We ran r2SCAN on NiAs-type chromium(II) telluride and found that its thermal expansion at 300 K (a) is 11.8 ppm/K, its thermal expansion at 300 K (b) is 11.8 ppm/K and its thermal expansion at 300 K (c) is 24.0 ppm/K. As measured, CrTe (P63/mmc) has a linear thermal expansion coefficient of -9.6 10⁻⁶/K (280 to 340 K, variable-temperature X-ray diffraction).
When ε-Cu3Sn in Pmmn is calculated with r2SCAN, the thermal expansion at 300 K (a) is 15.7 ppm/K, the thermal expansion at 300 K (b) is 25.0 ppm/K and the thermal expansion at 300 K (c) is 17.0 ppm/K. In the lab, it shows a linear thermal expansion coefficient of 19 10⁻⁶/K (orthorhombic Cu3Ti type) and a linear thermal expansion coefficient of 19 10⁻⁶/K (polycrystal, 293 K, push-rod dilatometry from -50 to 200 C).
We ran r2SCAN+rVV10 on hexagonal AgBaBi in P6_3/mmc, #194 and found that its thermal expansion at 300 K (a) is 14.6 ppm/K, its thermal expansion at 300 K (b) is 14.6 ppm/K and its thermal expansion at 300 K (c) is 14.4 ppm/K.